Computed values

polar orthorhombic (Pca21) Hf0.5Zr0.5O2 with Sr on 3.12% of the cation sites and compensating vacancies on 1.56% of the O sites, (111) film at -3% biaxial strain, one quasi-random Zr16Hf15SrO63 cell
functional: r²SCAN+rVV10
remark: not checked against measurements
lattice constant a: 5.194 Å
lattice constant b: 4.995 Å
lattice constant c: 5.036 Å

polar orthorhombic (Pca21) ZrO2 with La on 6.25% of the cation sites and Nb on 6.25% of the cation sites, (001) film at +2% biaxial strain, one quasi-random Zr28La2Nb2O64 cell
functional: PBEsol
remark: not checked against measurements
lattice constant a: 5.383 Å
lattice constant b: 5.188 Å
lattice constant c: 5.045 Å

wurtzite-type AlN with zinc substituted on 8.33% and titanium on 8.33% of the cation sites, (0001) film at 0% biaxial strain, one quasi-random Al40Zn4Ti4N48 cell
functional: PBEsol
remark: not checked against measurements
lattice constant a: 3.145 Å
lattice constant c: 4.993 Å

gadolinium-doped AlN, hexagonal BN-like polymorph with planarity enforced, 16.7% cation-site doping, clamped to the wurtzite phase's (0001) plane at +3% biaxial strain, one quasi-random Al40Gd8N48 cell
functional: PBEsol
remark: not checked against measurements
lattice constant a: 3.331 Å
lattice constant c: 4.528 Å

polar orthorhombic (Pca21) HfO2 with Dy on 6.25% of the cation sites and compensating vacancies on 1.56% of the O sites, stress-free, one quasi-random Hf30Dy2O63 cell
functional: LDA
remark: not checked against measurements
lattice constant a: 5.196 Å
lattice constant b: 4.993 Å
lattice constant c: 5.027 Å

polar orthorhombic (Pca21) Hf0.5Zr0.5O2 with Lu on 6.25% of the cation sites and compensating vacancies on 1.56% of the O sites, (001) film at +2% biaxial strain, one quasi-random Hf15Zr15Lu2O63 cell
functional: LDA
remark: not checked against measurements
lattice constant a: 5.305 Å
lattice constant b: 5.107 Å
lattice constant c: 4.970 Å

B2 OsSi
functional: RPBE
lattice constant a: 2.970 Å
lab value: a = 2.963 Å (CsCl type)

orthorhombic Pca2₁ HfO2, (111) film at -2% biaxial strain
functional: r²SCAN
remark: not checked against measurements
lattice constant a: 5.198 Å
lattice constant b: 4.994 Å
lattice constant c: 5.027 Å

wurtzite-type Al0.75Sc0.25N with zinc substituted on 2.08% and silicon on 2.08% of the cation sites, stress-free, one quasi-random Al34Sc12SiZnN48 cell
functional: LDA
remark: not checked against measurements
lattice constant a: 3.197 Å
lattice constant c: 4.958 Å

defective SrTiO3 in the perovskite structure with 1 O vacancy and 2 Ti-site Ga per 4 f.u., lowest arrangement found, stress-free, space group Amm2, pseudocubic axes a ≤ b ≤ c
functional: LDA
remark: not checked against measurements; its symmetry isn't settled
lattice constant a: 3.825 Å
lattice constant b: 3.865 Å
lattice constant c: 3.900 Å
volume per formula unit: 57.64 Å³
mean bond angle at the anions that join octahedra: 169.5 degrees

rock-salt AlN co-doped with 8.33 at.% Ca and 4.17 at.% V (cation basis), stress-free, one quasi-random Al42Ca4V2N48 cell
functional: r²SCAN+rVV10
remark: not checked against measurements
lattice constant a: 4.123 Å

Al0.83Sc0.17N (wurtzite), In content 16.7% of cation sites, stress-free, one quasi-random Al32Sc8In8N48 cell
functional: LDA
remark: not checked against measurements
lattice constant a: 3.222 Å
lattice constant c: 5.104 Å

lutetium-doped AlN, hexagonal BN-like polymorph with planarity enforced, 33.3% cation-site doping, clamped to the wurtzite phase's (0001) plane at +3% biaxial strain, one quasi-random Al32Lu16N48 cell
functional: LDA
remark: not checked against measurements
lattice constant a: 3.389 Å
lattice constant c: 4.466 Å

LaIrIn5 (P4/mmm)
functional: r²SCAN
lattice constant a: 4.716 Å
lattice constant c: 7.626 Å
lab value: a = 4.69 Å (single crystal, single-crystal X-ray diffraction)

zinc blende GaN co-doped with 4.17% Zn and 2.08% Nb on the cation sites, stress-free, one quasi-random Ga45Zn2NbN48 cell
functional: r²SCAN
remark: not checked against measurements
lattice constant a: 4.512 Å

boron-doped GaN, hexagonal BN-like polymorph with planarity enforced, 8.33% cation-site doping, clamped to the wurtzite phase's (0001) plane at +3% biaxial strain, one quasi-random Ga44B4N48 cell
functional: r²SCAN+rVV10
remark: not checked against measurements
lattice constant a: 3.219 Å
lattice constant c: 4.907 Å